PET-OMAD-S (machine-learned potential) run on Mg4IrCuSn2 [P-6m2] (remark: without LO-TO splitting) finished: highest zone-center phonon = 290 cm⁻¹
r2SCAN meta-GGA run on Be6S5O [P31m], +1.6% biaxial strain parallel to (0001) (remark: without LO-TO splitting) finished: highest zone-center phonon = 658 cm⁻¹
AM05 run on Pt2AgZn [P4/mmm], at 6 GPa (remark: without LO-TO splitting) finished: highest zone-center phonon = 237 cm⁻¹
DFT (PBEsol) run on SrIn2P2 [R-3m], on the lattice of CaIn2P2 (remark: without LO-TO splitting) finished: highest zone-center phonon = 289 cm⁻¹
r2SCAN meta-GGA run on Pt2SiGe2 [Cm] (remark: without LO-TO splitting) finished: highest zone-center phonon = 394 cm⁻¹
DFT (PBEsol) run on Ir3PtSi4 [P4/mmm] (remark: without LO-TO splitting) finished: highest zone-center phonon = 436 cm⁻¹
HSE06 hybrid DFT run on MnCo2Ge [Fm-3m], -3% biaxial strain parallel to (001) (remark: without LO-TO splitting) finished: highest zone-center phonon = 293 cm⁻¹
r2SCAN meta-GGA run on c-boron nitride, [110]–[001] shear strain: +0.75% (remark: without LO-TO splitting) finished: highest zone-center phonon = 1055 cm⁻¹; vs experimental value: unstrained BN (zinc blende (cubic), F-43m): highest zone-centre phonon = 1056 cm⁻¹ (Raman scattering)
GFN1-xTB (tight binding) run on Pb4CdTe5 [R-3m] (remark: without LO-TO splitting) finished: highest zone-center phonon = 164 cm⁻¹
r2SCAN meta-GGA run on ScInAl2N4 [P2/m], P = 6 GPa (remark: without LO-TO splitting) finished: highest zone-center phonon = 702 cm⁻¹
r2SCAN meta-GGA run on CsNa2CuO2 [I4/mmm] (remark: without LO-TO splitting) finished: highest zone-center phonon = 607 cm⁻¹
DFT (PBEsol) run on Ta2WAl [P4/mmm] (remark: without LO-TO splitting) finished: highest zone-center phonon = 305 cm⁻¹
Tersoff (force field) run on gallium nitride, +2% biaxial strain parallel to (10-10) (remark: without LO-TO splitting) finished: highest zone-center phonon = 766 cm⁻¹; vs experimental value: unstrained GaN (P63mc): highest zone-centre phonon = 692 cm⁻¹ (300 K, inelastic x-ray scattering)
DFT (PBEsol) run on Cu5AgSi [P4/mmm] (remark: without LO-TO splitting) finished: highest zone-center phonon = 365 cm⁻¹
SevenNet-0+D3(BJ) (machine-learned potential) run on Bi2OSe2 [C2/m], on the lattice of Bi2OS2 (remark: without LO-TO splitting) finished: highest zone-center phonon = 463 cm⁻¹
r2SCAN meta-GGA run on TiAl3 [Pm-3m], at 12 GPa (remark: without LO-TO splitting) finished: highest zone-center phonon = 416 cm⁻¹
MACE-MPA-0 (machine-learned potential) run on YHfInGa [F-43m] (remark: without LO-TO splitting) finished: highest zone-center phonon = 133 cm⁻¹
PET-OMat-S (machine-learned potential) run on LaMnCoP2 [I-4m2] (remark: without LO-TO splitting) finished: highest zone-center phonon = 412 cm⁻¹
SevenNet-l3i5 (machine-learned potential) run on Ag2GeSiSe4 [Fmm2] (remark: without LO-TO splitting) finished: highest zone-center phonon = 386 cm⁻¹
PET-OMAD-S (machine-learned potential) run on MgCd3Se2Te2 [Cmm2] (remark: without LO-TO splitting) finished: highest zone-center phonon = 267 cm⁻¹
DFT (PBEsol) run on Ti3NbAl2N2 [P3m1] (remark: without LO-TO splitting) finished: highest zone-center phonon = 608 cm⁻¹
HSE06 hybrid DFT run on TaRh2Al3 [P4/mmm] (remark: without LO-TO splitting) finished: highest zone-center phonon = 413 cm⁻¹
r2SCAN meta-GGA run on BaCu2TiS3Se [P1] (remark: without LO-TO splitting) finished: highest zone-center phonon = 430 cm⁻¹
PET-MAD-S 1.6 (machine-learned potential) run on TiNbZn2 [P4/mmm], uniaxial [100] strain of +2%, laterally clamped (remark: without LO-TO splitting) finished: highest zone-center phonon = 283 cm⁻¹
r2SCAN meta-GGA run on monoclinic Nb6C5 [C2/m] (remark: without LO-TO splitting) finished: highest zone-center phonon = 696 cm⁻¹
PET-OMAD-S (machine-learned potential) run on CsCl-type ruthenium monosilicide, -1.2% [111] uniaxial strain (remark: without LO-TO splitting) finished: highest zone-center phonon = 270 cm⁻¹
PET-OMat-S (machine-learned potential) run on Mg3Rh4Al [P4/mmm] (remark: without LO-TO splitting) finished: highest zone-center phonon = 334 cm⁻¹
DFT (PBEsol) run on PdSe2F [C2221] (remark: without LO-TO splitting) finished: highest zone-center phonon = 311 cm⁻¹
r2SCAN meta-GGA run on TaNbCuAl3 [R3m] (remark: without LO-TO splitting) finished: highest zone-center phonon = 550 cm⁻¹
r2SCAN meta-GGA run on CdZn4Te5 [R3m] (remark: without LO-TO splitting) finished: highest zone-center phonon = 195 cm⁻¹
PET-OMat-S (machine-learned potential) run on ScPdGa5 [P4/mmm] (remark: without LO-TO splitting) finished: highest zone-center phonon = 228 cm⁻¹
DFT (PBEsol) run on Hg2SeTe [R3m], +4.5% biaxial strain parallel to (11-20) (remark: without LO-TO splitting) finished: highest zone-center phonon = 152 cm⁻¹